[PET-MAD-S 1.6 (machine-learned potential)] monoclinic ordered Cs0.4Li0.6At in C2/m, +2.4% biaxial strain in the (100) plane (remark: doubtful: it relaxed to a cell whose proportions differ from the given one's by over 8%): min. optical phonon freq. at Γ (imag. as negative) = 17.71 cm⁻¹
[DFT-HSE06] tetragonal AgLi2SO4F in P-42m: V/N = 12.0 A^3/atom
[vdW-DF-cx] tetragonal NbSr2O4 in I4/mmm, +2% uniaxial strain along [110] (remark: without LO-TO splitting): top zone-centre optical mode = 633 cm⁻¹
[DFT-r2SCAN] orthorhombic NiLaO3 in Imma: V/N = 11.1 A^3/atom; vs observed: NiLaO3 (R-3c): volume 11.25 Å³/atom (diffraction)
[AFQMC] orthorhombic Mg3S2Se in Immm: cohesive energy = 3.886 eV/atom
[BEEF-vdW] tetragonal CaCsP in P4/nmm: C13 = 12.84 GPa, C33 = 28.75 GPa, C44 = 7.11 GPa, ν_VRH = 0.260, longitudinal sound velocity v_l (polycrystalline) = 3.388 km s⁻¹, v_t (polycrystal) = 1.929 km s⁻¹
[DFT (LDA)] Cs2POF5 in I4mm: formation energy per atom = -2.87 eV/atom
[r²SCAN+D3(BJ)] β-Si3N4: orientationally averaged electronic relative permittivity ε_r,∞ = 4.005, direction-averaged n(0) = 2.001, birefringence Δn (n_e − n_o) = 0.020; vs observed: electronic permittivity 4, refractive index 2.05 (β, at 589 nm, least principal value, depends strongly on additives or impurities)
[DFT-HSE06] rhombohedral SnCuAu2 in R3m (remark: without LO-TO splitting): top zone-centre optical mode = 171 cm⁻¹
[PBEsol+DMFT] cubic RuLu in Pm-3m: maximum long-time d-shell magnetic moment in the paramagnetic phase = 0.082 Bohr magnetons, maximum equal-time d-shell moment = 1.429 Bohr magnetons, quasiparticle mass renormalization = 1.129
[rVV10] rhombohedral TlCaSeCl in R3m, on the lattice of CaTlSeBr: calculated smallest direct gap = 2.358 eV
[DFT-r2SCAN] cubic YLa3O in Pm-3m: ρ = 6.185 g/cm³, average nearest-neighbor distance = 2.812 Å, lattice constant a = 5.193 Å, average distance from the Y site to its 12 nearest neighbors = 3.672 Å
[DFT-r2SCAN] monoclinic ordered Pd2In0.5Ga0.5Al2 in C2/m, at 3 GPa: density of states N(E) averaged over approximately E_F ± 0.2 eV = 0.234 states/eV per atom
[DFT-r2SCAN] rhombohedral AgBa2P in R3m: formation energy per atom = -0.78 eV/atom
[DFT (LDA)] orthorhombic Al2ZrZn3Ir6 in Immm (remark: doubtful: it includes the strain energy of another functional's geometry): formation energy per atom = -0.63 eV/atom
[DFT-PBEsol] Zr2AlIn in Pmmm (remark: without LO-TO splitting): top zone-centre optical mode = 268 cm⁻¹
[DD-RSH-CAM+SOC] tetragonal ordered TlCd0.5Zn0.5F3 in P4/mmm: calculated smallest direct gap = 6.597 eV
[r²SCAN+rVV10] rhombohedral Ni2LiIO6 in R3: net spin moment = 0.00 μ_B/atom
[DFT-PBEsol] rhombohedral ordered Mg0.2Zn0.8S in R3m: bulk modulus = 74 GPa
[DFT-PBEsol] tetragonal CuScS2 in P-421m: formation energy per atom = -1.33 eV/atom
[MACE-MPA-0 (machine-learned potential)] orthorhombic ordered In0.25Ga0.5Al0.25Sb in Amm2, -1% biaxial strain in the (100) plane (remark: without LO-TO splitting): top zone-centre optical mode = 288 cm⁻¹
[DFT-PBEsol] rhombohedral IrZnF6 in R-3: v_t (polycrystal) = 1.934 km s⁻¹, Debye temperature from elastic constants = 274.1 K
[DFT-HSE06] tetragonal AgBS2 in I-42d, -3% biaxial strain in the (001) plane: calculated smallest direct gap = 3.212 eV
[LDA (VWN)] cubic Co7Ir in Fm-3m: net spin moment = 1.44 μ_B/atom
[PET-OMat-S (machine-learned potential)] Co3NiSi4 in R3: V/N = 11.0 A^3/atom
[DFT-r2SCAN] tetragonal ordered CsO4I0.5Br0.5 in I-4m2, +1% biaxial strain in the (001) plane: calculated smallest direct gap = 3.339 eV
[PET-OMAD-S (machine-learned potential)] Cu2HgGeSe2Te2 in Fmm2, +0.8% biaxial strain in the (010) plane: E_strain = 0.990 meV/atom, mean biaxial stress (tension positive) = 0.763 GPa
[DFT (LDA)] tetragonal Rb2GeF2Cl4 in I4/mmm: electron effective mass = 0.65 mₑ
[MACE-MPA-0 (machine-learned potential)] Ti2Ag in I4/mmm, +2% uniaxial strain along [100]: min. optical phonon freq. at Γ (imag. as negative) = 114.1 cm⁻¹
[AM05] monoclinic Pt10WMn in C2/m (remark: not the ground state): spin polarization ratio near the Fermi energy = 6.90 %, largest atomic spin magnetic moment = 3.796 Bohr magnetons
[WC] Mo3Pt2Cu3 in P-4m2: V/N = 14.0 A^3/atom
[DFT (LDA)] cubic TiW in Fd-3m: density of states N(E) averaged over approximately E_F ± 0.2 eV = 1.484 states/eV per atom